Formula & Symmetry & Method & Result & experimental value \\
\hline
Mo1 Te4 Zr1 & No. 187 & rev-vdW-DF2 & volumetric mass density 7.009 g/cc; nearest-neighbor distance averaged over all atoms 2.824 Å; length of lattice vector a 3.697 Å; lattice parameter c 13.96 Å; avg. NN distance at the Zr site (6 neighbors) 2.883 Å & - \\
indium monotelluride (InTe) & No. 160 & PBE+D3(BJ) & volumetric mass density 5.708 g/cc; nearest-neighbor distance averaged over all atoms 2.829 Å; length of lattice vector a 4.332 Å; lattice parameter c 26.04 Å; avg. NN distance at the Te site (3 neighbors) 2.863 Å & InTe (I4/mcm): density 6.29 g/cm³ (298 K) \\
ordered Cd0.75Hg0.25Se0.5Te0.5 & No. 156 & GGA-PBE & volumetric mass density 6.003 g/cc; nearest-neighbor distance averaged over all atoms 2.744 Å; length of lattice vector a 4.530 Å; lattice parameter c 14.80 Å; avg. NN distance at the Hg site (4 neighbors) 2.838 Å & - \\
Cd2 Te3 Zn1 & No. 44 & r²SCAN & volumetric mass density 5.665 g/cc; nearest-neighbor distance averaged over all atoms 2.714 Å; length of lattice vector a 4.516 Å; b 13.59 Å; lattice parameter c 6.430 Å; avg. NN distance at the Te site (4 neighbors) 2.777 Å & - \\
D03 Fe3Ga & - & GGA-PBE & volumetric mass density 8.258 g/cc; nearest-neighbor distance averaged over all atoms 2.493 Å; length of lattice vector a 5.757 Å; avg. NN distance at the Ga site (8 neighbors) 2.493 Å & a = 5.812 Å \\
Al1 In2 N6 Sc3 & No. 157 & GGA-PBEsol & volumetric mass density 4.774 g/cc; nearest-neighbor distance averaged over all atoms 2.018 Å; length of lattice vector a 6.019 Å; lattice parameter c 5.271 Å; avg. NN distance at the Sc site (4 neighbors) 2.086 Å & - \\
Ni1 Ru2 Si6 & No. 139 & GGA-PBEsol & volumetric mass density 5.592 g/cc; nearest-neighbor distance averaged over all atoms 2.380 Å; length of lattice vector a 3.805 Å; lattice parameter c 17.61 Å; avg. NN distance at the Ru site (8 neighbors) 2.440 Å & - \\
Pb2TiMnO6 & P4/mmm & DFT-LDA & volumetric mass density 9.038 g/cc; nearest-neighbor distance averaged over all atoms 2.048 Å; length of lattice vector a 3.847 Å; lattice parameter c 7.613 Å; avg. NN distance at the Mn site (6 neighbors) 1.897 Å & - \\